N2S5O4I4 [C2]; r2SCAN+D3; atomic volume: 28.5 Å³ per atom
OsSbP [P21/c]; DFT-HSE06; calculated E_gap: 0.96 eV
trigonal Hf₂LuCsO₆ [P3̄1m]; DFT-HSE06; calculated E_gap: 5.88 eV
trigonal mercuric oxide [P3₁12]; DFT-HSE06; calculated E_gap: 2.67 eV [experiment: HgO (Pnma): band gap = 2.2 eV (at an unstated temperature)]
monoclinic FeCaF₆ [Cc]; r2SCAN+U; calculated smallest direct gap: 0.78 eV
Fe7Sn [Im-3m], transition: Curie; PBE force theorem, Monte Carlo; Curie temperature TC from force-theorem exchange parameters: 1354 K
cubic HgFe₄Sb₁₂ [Im3̄], double counting: fixed, kelvin: 600; PBEsol+DMFT at 600 K with a fixed double counting; DMFT magnetic-ion character of the band-edge states (lesser of the two edge values, 0 if there is no gap or a broad band defines it): 0.0 %
monoclinic TaHfMnO₆ [Pc]; DFT-PBE; largest local moment: 3.19 Bohr magnetons; μ_0M_s: 0.00 T; FM stabilisation energy against the most favourable competing order: -1.8 meV per magnetic atom
NaAl(CO3)2 [R-3c]; DFT-r2SCAN; formation energy: -2.08 eV per atom
orthorhombic Na₄O₃ [Pmna]; DFT-PBE; formation energy: -1.06 eV per atom
orthorhombic P₄Se₃S [Cmc2₁]; r2SCAN+D4; ρ: 2.88 g cm⁻³; energy relative to the most stable decomposition products: 70 meV per atom
monoclinic VSn₃Sr₄O₁₂ [P2₁/c]; r2SCAN+U (remark: the magnetic order is undecided); largest local moment: 0.81 Bohr magnetons; μ_0M_s: 0.05 T; FM stabilisation energy against the most favourable competing order: 0.0 meV per magnetic atom
orthorhombic boron oxyfluoride [Pmn2₁]; r2SCAN+D4; frequency of the lowest Γ-point optical mode: 200 1/cm; wavenumber of the highest vibrational mode at the Brillouin zone center with TO–LO splitting: 1440 1/cm
tetragonal Cu₂SrGeS₄ [I4̄2m]; AFQMC on cohesion (against r2SCAN); change in cohesive energy on going from DFT to auxiliary-field QMC: 0.00 eV per atom
chalcopyrite silver aluminum selenide [I4̄2d]; r2SCAN+rVV10; bulk modulus B0: 62 GPa
tetragonal RuRbOF₄ [P4/mmm]; DFT-r2SCAN; formation energy: -2.22 eV per atom
FeO2 [Pa-3]; r2SCAN+U; formation energy: -1.09 eV per atom
tetragonal antimony telluride [P4/m]; r2SCAN+D4; atomic volume: 31.6 Å³ per atom [experiment: Sb2Te3 (R-3m): volume = 31.24 Å³/atom (diffraction)]
cubic TcCs₂Br₆ [Fm3̄m]; r2SCAN+rVV10; atomic volume: 33.4 Å³ per atom
rhombohedral CdY₂Li₂Te₅ [R3m]; DFT-HSE06; atomic volume: 32.4 Å³ per atom
rhombohedral Ru₇Ta₄Ti₃ [R3̄m]; DFT-PBE; formation energy: -0.50 eV per atom
monoclinic BaCs₄S₃ [Pm], spin polarization neglected; DFT-r2SCAN; formation energy: -1.45 eV per atom
monoclinic Hg₂Pb₃Br₆ [C2/m]; r2SCAN+rVV10; magnetization M: 0.00 μB/atom
tetragonal TcSrAsF [P4/nmm]; DFT-r2SCAN (remark: the magnetic order is undecided); magnetization M: 0.18 μB/atom